C6H4I2N2O2 (P21/c): calculated and measured properties

### Volume
| source | value | notes |
|---|---|---|
| r2SCAN+rVV10 | 14.19 Å³/atom | calculated |
| measured | 14.70 Å³/atom | 120 K, diffraction |